LaN2 (Fm-3m) by r2SCAN-L -> average volume per atom 17 Å³ per atom
Pb2ScO3F (P4/nmm) by HSE06 -> average volume per atom 16 Å³ per atom
PtNiAl2 (P4/mmm) by LDA -> average volume per atom 13 Å³ per atom
Ga2AlN3 (P3m1), -2% biaxial strain parallel to (0001) by r2SCAN -> average volume per atom 11 Å³ per atom
TiCo2CuAl2 (Amm2) by PET-OMat-S (machine-learned potential) -> average volume per atom 13 Å³ per atom
chalcostibite CuSbS2 (Pnma), at 1.5 GPa by PBEsol -> average volume per atom 20 Å³ per atom; vs lab value: CuSbS2 (Pnma) at ambient pressure: volume 20.69 Å³/atom (diffraction)
Hg2Mg3Te5 (R3m) by HSE06 -> average volume per atom 34 Å³ per atom
CuSiF6 (P-31c) by r2SCAN+rVV10 -> average volume per atom 10 Å³ per atom
PdCuSn4 (P4/mmm) by PBEsol -> average volume per atom 22 Å³ per atom
C7H8S (P21), external pressure of 2 GPa by r2SCAN+rVV10 -> average volume per atom 9 Å³ per atom
FeGaO4 (I41md), -1.6% biaxial strain in the (001) plane by r2SCAN -> average volume per atom 9 Å³ per atom
CoNiAlSi2 (P2/c) by PBEsol -> average volume per atom 12 Å³ per atom